Simulation summary

- Ca<sub>3</sub>PtAl<sub>3</sub>Sn<sub>2</sub> (#189): rSCAN (remark: doubtful: it includes the strain energy of another functional's geometry) enthalpy of formation -0.72 eV per atom
- ZrVRu<sub>2</sub> (#225): DFT (PBEsol) atomic volume 15.0 Å³/atom
- Y<sub>3</sub>CoAl<sub>3</sub>Sn<sub>2</sub> (#189): DFT (PBEsol) density of states within about 0.2 eV of the Fermi energy 0.330 states/eV per atom, polycrystalline shear modulus in the Voigt-Reuss-Hill approximation 60.87 GPa, Young's modulus (Voigt–Reuss–Hill average) 147.7 GPa, c<sub>11</sub> 144.2 GPa, c<sub>12</sub> 48.34 GPa, c<sub>13</sub> 56.43 GPa
- CdMgSSe (R3m), +1.5% biaxial strain in the (0001) plane, other dimensions held: MS-PBEl strain energy 3.713 meV/atom, direction-averaged in-plane stress σ<sub>ip</sub> (positive for tension) 1.654 GPa
- Hg<sub>2</sub>Ge<sub>2</sub>P<sub>3</sub>Bi (#5): DFT-LDA atomic volume 24.0 Å³/atom
- Ga3AlSeTeS4 (Cm): r2SCAN meta-GGA enthalpy of formation -0.79 eV per atom
- RuPb<sub>4</sub>P<sub>4</sub> (#1): HSE06 hybrid DFT enthalpy of formation 0.05 eV per atom
- Sr<sub>2</sub>CdPbTe<sub>4</sub> (#10): DFT (PBEsol) Θ<sub>D</sub> (elastic) 182.2 K
- Ni3Sn-type Ti<sub>3</sub>In: HSE06 hybrid DFT computed band gap E<sub>g</sub> 0.00 eV
- Sc<sub>2</sub>GeO<sub>5</sub> (#36): DFT (PBEsol) enthalpy of formation -2.85 eV per atom
- Sc<sub>3</sub>SnO (#221): r2SCAN meta-GGA atomic volume 17.4 Å³/atom
- ZrTi3N2 (Imma), at 8 GPa: AM05 atomic volume 12.6 Å³/atom
- Lu<sub>2</sub>NS (#194): DFT (PBEsol) bulk modulus B<sub>0</sub> 141 GPa
- PtSi<sub>2</sub> (#225): r2SCAN meta-GGA lowest zone-center optical phonon frequency (negative if imaginary) 254.9 cm^-1
- TaNbO<sub>2</sub>I<sub>4</sub> (#8): MACE-MPA-0+D3(BJ) (machine-learned potential) atomic volume 27.4 Å³/atom
- CaYS2 (P4/mmm): PET-MAD-S 1.6 (machine-learned potential) (remark: without LO-TO splitting) highest Γ-point phonon frequency 277 cm^-1
- YTeF (#63): DFT-LDA average electron effective mass 2.56 m0
- TiAu<sub>4</sub> (#87), uniaxial strain ∥ [100]: -1.5%: DFT (PBEsol) (remark: without LO-TO splitting) highest Γ-point phonon frequency 207 cm^-1
- LaCoP (#109), +0.8% biaxial strain parallel to (001): PET-OMat-S (machine-learned potential) (remark: without LO-TO splitting) highest Γ-point phonon frequency 320 cm^-1
- WZrS<sub>2</sub>Se<sub>2</sub> (#156), +0.8% biaxial strain parallel to (0001): rVV10 lowest zone-center optical phonon frequency (negative if imaginary) 19.72 cm^-1
- ScInN (#166): DFT (PBEsol) (remark: without LO-TO splitting) highest Γ-point phonon frequency 593 cm^-1
- sodium metaaluminate (#122), fixed NaGaO<sub>2</sub> cell: PET-OMat-S (machine-learned potential) lowest zone-center optical phonon frequency (negative if imaginary) 109.2 cm^-1
- wolframite indium tantalate (#13), sheared by +4.5% between the [100] and [010] axes: HSE06 hybrid DFT computed band gap E<sub>g</sub> 5.30 eV
- delafossite ScCuO2 (R-3m), -2.4% uniaxial strain along [1-100]: TPSSh computed E<sub>g</sub>^dir 3.084 eV; vs experiment: unstrained ScCuO2 (3-layer polytype, R-3m): optical gap 3.88 eV (powder, UV-vis absorption spectra)
- ScIn2N3 (P-3m1), -0.5% biaxial strain in the (0001) plane: DFT (PBEsol) (remark: without LO-TO splitting) highest Γ-point phonon frequency 591 cm^-1
- Zr<sub>2</sub>TaRu<sub>6</sub>Sn<sub>3</sub> (#65): HSE06 hybrid DFT atomic volume 16.4 Å³/atom
- KRbZrClI3Br2 (P1): HSE06 hybrid DFT enthalpy of formation -1.69 eV per atom
- HfMoB2 (Amm2): HSE06 hybrid DFT atomic volume 11.3 Å³/atom
- Na<sub>2</sub>LiAlI<sub>4</sub> (#139): PET-OMat-S (machine-learned potential) bulk modulus B<sub>0</sub> 15 GPa
- Mo<sub>2</sub>IrRh (#123), +1.6% biaxial strain parallel to (001): MACE-MPA-0 (machine-learned potential) lowest zone-center optical phonon frequency (negative if imaginary) 83.38 cm^-1
- Cu2 La1 O2 Sc1 Te2 (P4mm, No. 99), lattice parameters set to LuScCu2O2Te2 values: DFT (PBEsol) lowest zone-center optical phonon frequency (negative if imaginary) 65.46 cm^-1
- Ga<sub>3</sub>Al<sub>2</sub>N<sub>4</sub>As (#160): r2SCAN meta-GGA lowest zone-center optical phonon frequency (negative if imaginary) 40.56 cm^-1